{"compound": "RuMn5Nb6 (0 0 1) surface", "space_group": "Immm", "system": "6.5 Å film", "method": "PBEsol+SOC", "magnetic moment [μ_B/atom]": 0.39}
{"compound": "copper(I) tetrathiophosphate (Cu3PS4)", "space_group": "P-43m", "system": "neutral antisite P on the Cu sublattice, 32-atom cell", "method": "AM05", "electronic DOS in a window of about ±0.4 eV centered on the Fermi energy [states/eV per atom]": 0.116}
{"compound": "AgSbS2", "space_group": "P2/c", "system": "(001) surface, 5.4 Å film", "method": "SCAN", "electron affinity (EA) [eV]": 4.26}
{"compound": "NiCo3", "space_group": "P6_3/mmc", "system": "Pt on the Ni site, 1 in 6", "method": "DFT (PBEsol)", "cell parameter a [Å]": 4.955, "unit cell dimension c [Å]": 3.998, "doped-site bond distance d_avg, averaged over the 12 nearest neighbours [Å]": 2.516, "relative change in mean atomic volume [%]": 2.307}
{"compound": "Ga2IrSc", "space_group": "P2_1/m", "method": "DFT (r2SCAN)", "electronic DOS in a window of about ±0.4 eV centered on the Fermi energy [states/eV per atom]": 0.523}
{"compound": "AlCuF6", "space_group": "R-3", "system": "neutral H interstitial, 32-atom cell, from the pure elements", "method": "MS-PBEl", "remark": "doubtful: it includes the strain energy of another functional's geometry", "formation energy [eV]": -1.04}
{"compound": "Ba2MgSeO6", "space_group": "Fm-3m", "system": "(110) surface, 5.6 Å film", "method": "SOGGA", "remark": "doubtful: it includes the strain energy of another functional's geometry", "surface formation energy [J m⁻²]": 1.17}
{"compound": "MoW2Ta", "space_group": "F-43m", "system": "neutral antisite Mo on the W sublattice (next to 4 Mo and 4 W), 32-atom cell, from the pure elements", "method": "TM", "remark": "doubtful: it includes the strain energy of another functional's geometry", "formation energy [eV]": 0.09}
{"compound": "K2VBr6", "space_group": "C2/m", "method": "DFT (PBEsol)", "electronic DOS in a window of about ±0.2 eV centered on the Fermi energy [states/eV per atom]": 0.685, "spin polarisation in the vicinity of the Fermi level [%]": 100, "largest local spin magnetic moment μ_spin [μ_B]": 1.063}
{"compound": "molybdenum(IV) telluride (MoTe2)", "system": "isolated sheet", "method": "MS0", "E_vac − E_VBM [eV]": 4.98}
{"compound": "CoTa5", "space_group": "C2/m", "method": "DFT (PBEsol)", "lowest ω_opt(Γ) (< 0 if imaginary) [cm-1]": 107.9}
{"compound": "caesium magnesium bromide (CsMgBr3)", "space_group": "P6_3/mmc", "system": "neutral Br self-interstitial, 30-atom cell", "method": "hybrid DFT (HSE06)", "calculated widest band gap in the vicinity of the Fermi level [eV]": 2.836, "calculated HOMO-LUMO gap [eV]": 1.684, "total magnetization of the cell [μ_B]": 1, "largest local spin magnetic moment μ_spin [μ_B]": 0.378}
{"compound": "RaPo (0 0 1) surface", "space_group": "Fm-3m", "system": "14.6 Å film", "method": "HSE12", "E_vac − E_VBM [eV]": 4.70}
{"compound": "V3Ru", "space_group": "Cmcm", "system": "(001) surface, 10.4 Å film", "method": "LDA (VWN)", "remark": "doubtful: it includes the strain energy of another functional's geometry", "surface formation energy [J m⁻²]": 3.26}
{"compound": "TiWO3", "space_group": "C2/m", "system": "(100) surface, 5.2 Å film", "method": "DFT (PBEsol)", "electronic DOS in a window of about ±0.2 eV centered on the Fermi energy [states/eV per atom]": 0.471}
{"compound": "NbIr4Al5", "space_group": "P4/mmm", "system": "(110) surface, 6.3 Å film", "method": "optB88-vdW", "electronic DOS in a window of about ±0.2 eV centered on the Fermi energy [states/eV per atom]": 0.635}
{"compound": "WCo", "space_group": "R-3m", "system": "(11-20) surface, 4.0 Å film", "method": "optB88-vdW", "magnetic moment [μ_B/atom]": 0.37}
{"compound": "tungstenite (tungsten(IV) sulfide)", "space_group": "P6_3/mmc", "system": "Ag on the W site, 1 in 8", "method": "rMS-RPBEl", "remark": "doubtful: the moment doesn't fit the electron count, so bands are partly filled on this k-mesh", "total magnetization of the cell [μ_B]": 0.539, "largest local spin magnetic moment μ_spin [μ_B]": 0.076}
{"compound": "CrCsSe2", "space_group": "R-3m", "system": "neutral Se vacancy defect, 52-atom cell, from the pure elements", "method": "SevenNet-0 (machine-learned potential)", "formation energy [eV]": 2.06}
{"compound": "Sc4MgCaO8", "space_group": "R3m", "system": "neutral Sc vacancy defect (6-fold site), 28-atom cell", "method": "r²SCAN+D3(BJ)", "total magnetization of the cell [μ_B]": 3, "largest local spin magnetic moment μ_spin [μ_B]": 0.750}
{"compound": "Al8Fe4Ca", "space_group": "I4/mmm", "method": "DFT (PBEsol)", "remark": "doubtful: it relaxed to a cell whose proportions differ from the given one's by over 8%", "electronic DOS in a window of about ±0.4 eV centered on the Fermi energy [states/eV per atom]": 0.616, "spin polarisation in the vicinity of the Fermi level [%]": -24.75, "largest local spin magnetic moment μ_spin [μ_B]": 1.433, "observed": "ordered moment 0.714 μB (for Fe, 4 K, neutron powder diffraction)"}
{"compound": "RuLaBa2O6", "space_group": "Fm-3m", "method": "SOGGA", "remark": "not the ground state", "largest local spin magnetic moment μ_spin [μ_B]": 1.944, "observed": "RuLaBa2O6 (P-1): ordered moment 1.96 μB (powder, for Ru, neutron diffraction)"}
{"compound": "Sn3Cu2", "system": "slab cut parallel to the (0001) plane, about 8 Å thick, with Ag for the outermost Cu", "method": "DFT (PBEsol)", "WF [eV]": 3.95}
{"compound": "pyrite-type SnO2", "space_group": "Pa-3", "system": "Ir substituting for Sn, 1 in 8", "method": "DFT (r2SCAN)", "cell parameter a [Å]": 5.090, "doped-site bond distance d_avg, averaged over the 6 nearest neighbours [Å]": 2.030, "relative change in mean atomic volume [%]": -1.127}